Calculated properties

* monoclinic Nb2VSe8S (P21/m): r2SCAN+rVV10 atomic volume 21.0 Å3/atom
* trigonal Au2InSn2Si3 (P-3m1): DFT (r2SCAN) theoretical bandgap 0.00 eV
* tetragonal NdCo2Ge2 (I4/mmm): DFT (r2SCAN) formation energy from the elements -0.55 eV atom⁻¹
* monoclinic SrLaFeWO6 (P21/m): r2SCAN+U compression modulus 141 GPa
* monoclinic As2TeSeS (Cc): r2SCAN+rVV10 net magnetic moment μ 0.00 Bohr magnetons per atom
* tetragonal Cu2O(SeO3) (P41): r2SCAN+U net magnetic moment μ 0.00 Bohr magnetons per atom; vs observed: Cu2O(SeO3) (P213): net moment = 0.143 μB/atom (at 2 K, by SQUID magnetometry, on a single crystal)
* monoclinic Li2FeSiO4 (P21/c): r2SCAN+U net magnetic moment μ 0.00 Bohr magnetons per atom
* monoclinic PtGaTaTe5 (C2/m): r2SCAN+rVV10 formation energy from the elements -0.38 eV atom⁻¹
* orthorhombic Sc3B (Pnma): DFT (r2SCAN) ρ 3.18 g/cm³, formation energy with respect to competing phases 123 meV per atom, cohesive energy of the solid 4.78 eV atom⁻¹, D(EF) 0.33 per eV per atom
* trigonal Ti2SnSe6 (P-31m): r2SCAN+rVV10 net magnetic moment μ 0.00 Bohr magnetons per atom
* cubic Ca4ScV3O12 (Ia-3): DFT (r2SCAN) formation energy from the elements -3.15 eV atom⁻¹
* orthorhombic MnPtS4 (Imma): DFT (r2SCAN) net magnetic moment μ 0.00 Bohr magnetons per atom
* rhombohedral LiLaSe2 (R-3m): HSEsol formation energy from the elements -1.93 eV atom⁻¹
* rhombohedral Ti2FeNiPbSb (R3m): DFT (PBEsol) (remark: the magnetic order is undecided) net magnetic moment μ 0.00 Bohr magnetons per atom
* orthorhombic Sr2YCoO5 (Pbcm): r2SCAN+U net magnetic moment μ 0.00 Bohr magnetons per atom
* monoclinic Sc3O5 (P21/c): DFT (r2SCAN) ρ 3.53 g/cm³, formation energy with respect to competing phases 108 meV per atom, cohesive energy of the solid 6.80 eV atom⁻¹
* tetragonal WMn4SiB2 (I4/mcm): DFT (r2SCAN) (remark: the magnetic order is undecided) site magnetic moment (max.) 2.70 μ_B, magnetization 0.00 T, abs((N_↑ − N_↓)/(N_↑ + N_↓)) at EF 0.00 %, FM stabilisation energy against the most favourable competing order -2 meV per magnetic atom
* hexagonal NbTeF2 (P6/mmm): r2SCAN+rVV10 net magnetic moment μ 0.00 Bohr magnetons per atom
* tetragonal Ca2La4Ni3N6 (I4/mmm): DFT (r2SCAN) theoretical bandgap 0.00 eV
* BeAl2VO6 (P21/c): r2SCAN+U (remark: the magnetic order is undecided) net magnetic moment μ 0.00 Bohr magnetons per atom
* CaZnSnN2 (P21/m): DFT (r2SCAN) formation energy from the elements -0.56 eV atom⁻¹
* monoclinic BiTaCl8 (C2/c), (100) surface: r2SCAN+rVV10 IP 7.89 eV
* rhombohedral Sr2Ga2Te5 (R-3m): DFT (r2SCAN) ρ 4.90 g/cm³, formation energy with respect to competing phases 137 meV per atom, cohesive energy of the solid 3.30 eV atom⁻¹, D(EF) 0.04 per eV per atom
* orthorhombic BaTe2O7 (Imma): DFT (r2SCAN) ρ 5.79 g/cm³, formation energy with respect to competing phases 75 meV per atom, cohesive energy of the solid 4.13 eV atom⁻¹